DFT results

We ran HSE06 on I(Te) in SnPb2Se2Te (space group P-3m1, #164) (1 in every 4 substituted) and found that its calculated widest band gap in the vicinity of the Fermi level is 0.214 eV and its calculated E_gap (HOMO-LUMO) is 0.000 eV.
We ran revPBE0 on v(Th)^0 in ThS2 (space group Fm-3m, #225) (supercell of 48 atoms) and found that its calculated widest band gap in the vicinity of the Fermi level is 2.150 eV, its total magnetic moment per cell is 4 Bohr magnetons and its maximum local spin moment is 0.272 Bohr magnetons.
We ran HSE06 on P(In) in GaInO3 II (1 in every 8 substituted) (remark: doubtful) and found that its calculated widest band gap in the vicinity of the Fermi level is 1.640 eV. When undoped GaInO3 (β-Ga2O3 type, C2/m) is measured, the band gap is 3.3 eV (approximate).
When Cu(Ni) in NiBaO3 (space group P63mc, #186) (1 in every 6 substituted) is calculated with N12, the calculated widest band gap in the vicinity of the Fermi level is 0.529 eV and the calculated E_gap (HOMO-LUMO) is 0.000 eV.
When v(S)^0 in Hg2SiS4 (space group I-4, #82) (supercell of 35 atoms) is calculated with DD-PBE0, the calculated widest band gap in the vicinity of the Fermi level is 2.430 eV and the calculated E_gap (HOMO-LUMO) is 2.430 eV.
When Rb4KI5 (space group Immm) is calculated with PBEsol, the calculated widest band gap in the vicinity of the Fermi level is 3.796 eV and the calculated E_gap (HOMO-LUMO) is 3.796 eV.
When Te(S) (site 1 of 2) in InPS2Se2 (space group P1, #1) (1 in every 12 substituted) is calculated with DD-RSH-CAM, the calculated widest band gap in the vicinity of the Fermi level is 3.143 eV and the calculated E_gap (HOMO-LUMO) is 3.143 eV.
We ran AK13 on a neutral Zn-on-Cd antisite in Cd2HgZnS4 (space group Pmm2) (32-atom cell) and found that its calculated widest band gap in the vicinity of the Fermi level is 2.052 eV and its calculated E_gap (HOMO-LUMO) is 2.052 eV.
When Na(Al) in AlN (1 in every 24 substituted) is calculated with r²SCAN+D3(BJ)-ATM, the calculated widest band gap in the vicinity of the Fermi level is 3.850 eV and the calculated E_gap (HOMO-LUMO) is 0.000 eV. As measured, undoped AlN (wurtzite, P63mc) has a band gap of 6.0 eV (300 K).
We ran r²SCAN on Hf(V) in V2Mg3O8 (space group Cmce, #64) (1 in every 4 substituted) and found that its calculated widest band gap in the vicinity of the Fermi level is 3.136 eV and its calculated E_gap (HOMO-LUMO) is 0.000 eV. Experiment gives undoped V2Mg3O8 (Cmce) an optical gap of 3.85 eV (fundamental absorption boundary, optical absorption).
We ran optB88-vdW on Li substituting for Sb in tetradymite-type Sb2SeTe2 (space group R-3m) (1 in 14) and found that its calculated widest band gap in the vicinity of the Fermi level is 0.347 eV and its calculated E_gap (HOMO-LUMO) is 0.000 eV. In the lab, undoped Sb2SeTe2 (R-3m) shows a band gap of 0.34 eV (296 K, optical transmission).
When MnAg2Cl5 (space group P1, #1) is calculated with LDA, the calculated widest band gap in the vicinity of the Fermi level is 0.537 eV and the calculated E_gap (HOMO-LUMO) is 0.537 eV.
When As(i)^0 in Al2Ga5As5Sb2 (space group P1, #1) (supercell of 28 atoms) is calculated with TASK, the calculated widest band gap in the vicinity of the Fermi level is 1.046 eV and the calculated E_gap (HOMO-LUMO) is 0.000 eV.
When Si(As) (site 1 of 5) in As5Te7I (space group P1, #1) (1 in every 10 substituted) is calculated with HSE06+D3(BJ), the calculated widest band gap in the vicinity of the Fermi level is 0.226 eV and the calculated E_gap (HOMO-LUMO) is 0.000 eV.
When O(F) in AgKF4 (space group I4/mcm, #140) (3.12% O-doped) is calculated with HSE06, the calculated widest band gap in the vicinity of the Fermi level is 3.119 eV, the calculated E_gap (HOMO-LUMO) is 3.119 eV, the total magnetic moment per cell is 1 Bohr magnetons and the maximum local spin moment is 0.895 Bohr magnetons.
We ran DD-r²SCANH on ThBaK2S4 (space group P2/m, #10) and found that its calculated widest band gap in the vicinity of the Fermi level is 4.146 eV and its calculated E_gap (HOMO-LUMO) is 4.146 eV.
We ran BEEF-vdW on Sn(In) (site 1 of 2) in Al4In2P5As (space group P3m1, #156) (12.5% Sn-doped) (remark: doubtful: the moment doesn't fit the electron count, so bands are partly filled on this k-mesh) and found that its calculated widest band gap in the vicinity of the Fermi level is 0.762 eV and its calculated E_gap (HOMO-LUMO) is 0.000 eV.
We ran PBEsol on P(Te) in Y2Se2Te (space group Immm, #71) (1 in every 7 substituted) and found that its calculated widest band gap in the vicinity of the Fermi level is 0.958 eV and its calculated E_gap (HOMO-LUMO) is 0.068 eV.
We ran HISS on ZrO2 (space group C2/m, #12) and found that its calculated widest band gap in the vicinity of the Fermi level is 6.598 eV and its calculated E_gap (HOMO-LUMO) is 6.598 eV. Experimentally, ZrO2 (phase not stated) has a band gap of 5.7 eV (approximate).
When CuBC4N4 (space group P-43m, #215) is calculated with HISS, the calculated widest band gap in the vicinity of the Fermi level is 5.564 eV and the calculated E_gap (HOMO-LUMO) is 5.564 eV.
We ran r²SCAN+D3(BJ) on H(i)^0 in PtSnHfSe6 (space group Cm, #8) (supercell of 27 atoms) and found that its calculated widest band gap in the vicinity of the Fermi level is 0.968 eV and its calculated E_gap (HOMO-LUMO) is 0.000 eV.
When Te(S) (site 4 of 4) in PdK4P2S8 (space group P-1, #2) (1 in every 16 substituted) is calculated with r²SCAN, the calculated widest band gap in the vicinity of the Fermi level is 1.742 eV and the calculated E_gap (HOMO-LUMO) is 1.742 eV.
When Sb(Si) in K2NiF4-type Ca2SiO4 (space group I4/mmm, #139) (1 in every 5 substituted) is calculated with GW (G0W0@r²SCAN), the calculated widest band gap in the vicinity of the Fermi level is 3.365 eV and the calculated E_gap (HOMO-LUMO) is 1.778 eV.
We ran HSE06 on Ga(i)^0 in GaCsS3 (space group P21/c, #14) (supercell of 40 atoms) and found that its calculated widest band gap in the vicinity of the Fermi level is 1.526 eV, its calculated E_gap (HOMO-LUMO) is 1.184 eV, its total magnetic moment per cell is 1 Bohr magnetons and its maximum local spin moment is 0.288 Bohr magnetons. Experiment gives undoped GaCsS3 (P21/c) a band gap of 2.78 eV (powder, optical absorption edge).